First-principles data

compound, space group, system, theory, remark, result, expt.
Ga4AlP3Sb2, R3m, on the lattice of Ga4AlAs3Sb2, PET-MAD-S 1.6 (machine-learned potential), -, frequency of the lowest Γ-point optical mode (negative values denote imaginary frequencies) 44.12 cm⁻¹, -
orthorhombic dicalcium cuprate, Immm, +1% biaxial strain in the (100) plane, hybrid DFT (HSE06), -, calculated E_g 0.00 eV, unstrained Ca2CuO3 (Immm): band gap 1.7 eV (electron spectroscopy)
orthorhombic TaZr₂W₂Mo, Amm2, -, DFT-LDA, doubtful: it includes the strain energy of another functional's geometry, enthalpy of formation 0.08 eV atom⁻¹, -
rock salt strontium oxide, -, -, AFQMC, -, energy of cohesion 5.224 eV atom⁻¹, cohesive energy 240 kcal/mol
tetragonal ScZrRuRh, P4mm, -, hybrid DFT (HSE06), -, calculated E_g 0.00 eV, -
monoclinic AlGa₃P₂Sb₂, C2, -2% biaxial strain in the (100) plane, CAM-B3LYP, -, calculated E_g 4.07 eV, -
tetragonal FeBe₃, P4/mmm, +0.8% uniaxial strain along [110], MACE-MPA-0 (machine-learned potential), not the ground state, volume 8.2 A^3/atom, -
In2AlAsSb2, P3m1, -1% biaxial strain in the (0001) plane, hybrid DFT (HSE06), -, calculated E_g 0.21 eV, -
tetragonal Ba₂Ga, I4/mcm, -, DFT (r2SCAN), -, "average DOS within approximately ±0.2 eV of the Fermi level 0.875 states/eV per atom; Drude plasma energy ħω_p averaged over directions 2.610 eV; ħω_p,ab 2.343 eV; ħω_p,c 3.075 eV; mean ρ_0 × λ over crystal directions 30.71 10⁻¹⁶ Ω m²; basal-plane resistivity scaling figure of merit (ρ_0λ) 38.14 10⁻¹⁶ Ω m²", -
In2B2AsP3, P3m1, -, DFT (PBEsol), -, volume 17.2 A^3/atom, -
rhombohedral MgS₂O₆, R3, -, SevenNet-0+D3(BJ) (machine-learned potential), -, frequency of the lowest Γ-point optical mode (negative values denote imaginary frequencies) 114.6 cm⁻¹, -
tetragonal Ba₃Lu₂O₇, I4/mmm, -, r²SCAN+D3(BJ)-ATM, -, volume 16.6 A^3/atom, -
trigonal Rh₂In₃, P3̄m1, -, DFT (r2SCAN), -, volume 19.2 A^3/atom, -
rhombohedral Cd₅SSeTe₃, R3m, -0.8% uniaxial strain along [0001], hybrid DFT (HSE06), -, calculated E_g 1.02 eV, -
tetragonal Zn₅AgSi, P4/mmm, -, optB88-vdW, -, enthalpy of formation 0.08 eV atom⁻¹, -
tetragonal aluminum antimonide, P4₂/mnm, -, r²SCANh, -, calculated minimum vertical band gap 1.709 eV, AlSb (F-43m): smallest direct gap 2.39 eV (extrapolated to 0 K)
hexagonal cobalt monoboride, P6₃/mmc, on the lattice of IrB, DFT (r2SCAN), -, mean distance to the closest neighbouring atom 2.118 Å; mean bond length between the Co site and its 6 nearest neighbours 2.240 Å, -
triclinic B₆N₂P₂SbAs, P1, -, HSE12s, -, calculated E_g 1.38 eV, -
trigonal GaSnSb, P3̄m1, -3% uniaxial strain along [1-100], DFT-LDA, -, volume 29.3 A^3/atom, -
YAg2Zn2, I4/mmm, -1.2% biaxial strain in the (110) plane, DFT (r2SCAN), -, volume 18.9 A^3/atom, -
orthorhombic MoCo₂, Cmcm, at 15 GPa, DFT (r2SCAN), -, unit-cell parameter a 2.554 Å; b lattice parameter 13.04 Å; c-axis length 4.037 Å; crystal density 10.56 g cm⁻³; mean distance to the closest neighbouring atom 2.483 Å; shortest Mo–neighbor distance in the first coordination shell 2.478 Å, -
AlNbO4, Cmmm, -3% uniaxial strain along [100], SCAN+rVV10, -, "elastic strain energy 19.25 meV atom⁻¹; uniaxial stress (+ tensile, − compressive) -20.15 GPa", -
B2 TiAl, Pm-3m, -, DFT (r2SCAN), -, crystal density 3.895 g cm⁻³; mean distance to the closest neighbouring atom 2.747 Å; unit-cell parameter a 3.172 Å; d_min(Al–any atom) 2.747 Å, TiAl (P4/mmm): density 3.91 g/cm³
cubic AlRhPdZn, F4̄3m, -, WC, -, volume 13.6 A^3/atom, -
Li3AgSi2O6, P21, -, DFT-LDA, doubtful: it includes the strain energy of another functional's geometry, enthalpy of formation -2.47 eV atom⁻¹, -
TiSnSe4, C2/m, "+2.4% biaxial strain in the (100) plane, other dimensions held", rVV10, -, frequency of the lowest Γ-point optical mode (negative values denote imaginary frequencies) -71.05 cm⁻¹, -
cubic IrAg₇, Fm3̄m, -, PET-OMat-S (machine-learned potential), -, "polycrystalline longitudinal sound velocity 3.755 km s⁻¹; speed of sound (shear waves, polycrystal) 1.743 km s⁻¹; Debye temperature (elastic) 226.5 K", -
cubic MgScIrRh, F4̄3m, -, DFT (PBEsol), -, volume 15.4 A^3/atom, -
rhombohedral BaSnS₃, R3̄c, -, DFT (PBEsol), -, m_e* 0.95 m0, -
cubic gold(I) sulfide, Pn3̄m, at 4 GPa, DFT (r2SCAN), -, volume 23.4 A^3/atom, Au2S (Pn-3m) at ambient pressure: volume 21.09 Å³/atom (diffraction)
tetragonal LuScCu₂O₂Te₂, P4mm, -, optPBE-vdW, -, volume 18.0 A^3/atom, -
orthorhombic barium peroxide, Cmcm, -, DFT (r2SCAN), -, frequency of the lowest Γ-point optical mode (negative values denote imaginary frequencies) 92.21 cm⁻¹, -